Calculated properties

LiZnPS₄ (lithium zinc thiophosphate) (I4̄) by HSE06@PBE -> computed Eg 3.81 eV; vs expt.: optical gap = 3.38 eV (at an unstated temperature)
Tl₃TaSe₄ (thallium tantalum selenide) (I4̄3m), on the lattice of Tl3VSe4 by r2SCANh -> computed Eg 2.59 eV